Calculated properties

PdNiGe2 (Pmn21, #31), [010] axis strained uniaxially by +2%
functional: DFT-PBE
cell volume per atom: 15.3 Å3/atom

Sn2ZrPbO6 (P4/mmm, #123)
functional: SevenNet-l3i5 (machine-learned potential)
cell volume per atom: 15.2 Å3/atom

ScTiIr6B (F-43m, #216)
functional: MACE-MPA-0 (machine-learned potential)
cell volume per atom: 14.2 Å3/atom

YLuAl2O6 (P-3m1, #164), (10-10) biaxial strain, ε = +1.6%
functional: DFT-PBE
cell volume per atom: 12.0 Å3/atom

GaAlBi2 (P-4m2, #115)
functional: r2SCAN+rVV10
cell volume per atom: 32.1 Å3/atom

AuSi2N3 (Cmc21, #36), (100) biaxial strain, ε = +1.2%
functional: DFT-r2SCAN
cell volume per atom: 11.3 Å3/atom

Li2NbAsO6 (R3, #146)
functional: DFT-PBEsol
cell volume per atom: 10.3 Å3/atom

BaAl2HfO6 (R32)
functional: DFT-PBEsol
cell volume per atom: 10.8 Å3/atom

Sn7SiC8 (P3m1, #156)
functional: optB88-vdW
cell volume per atom: 16.9 Å3/atom

LiInS2 (P3m1, #156)
functional: DFT-PBEsol
cell volume per atom: 22.4 Å3/atom
measured: LiInS2 (Pna21): volume = 22.43 Å³/atom (diffraction)

Pt4SiGe3 (Pm)
functional: DFT-r2SCAN
cell volume per atom: 16.1 Å3/atom

Pt2SbAs (P-6m2, #187), (0001) biaxial strain, ε = -2%
functional: SevenNet-0 (machine-learned potential)
cell volume per atom: 19.6 Å3/atom

In5Bi3 (I4/mcm, #140), [110] axis strained uniaxially by -3%
functional: DFT (LDA)
cell volume per atom: 26.9 Å3/atom

GeSi5N8 (I-4), -2% biaxial strain in the (110) plane
functional: SevenNet-l3i5+D3(BJ) (machine-learned potential)
cell volume per atom: 9.6 Å3/atom

MoWO5 (I4mm, #107)
functional: MACE-MPA-0 (machine-learned potential)
cell volume per atom: 18.8 Å3/atom

SnGeSe2 (P4/mmm, #123)
functional: PET-OMat-S (machine-learned potential)
cell volume per atom: 25.4 Å3/atom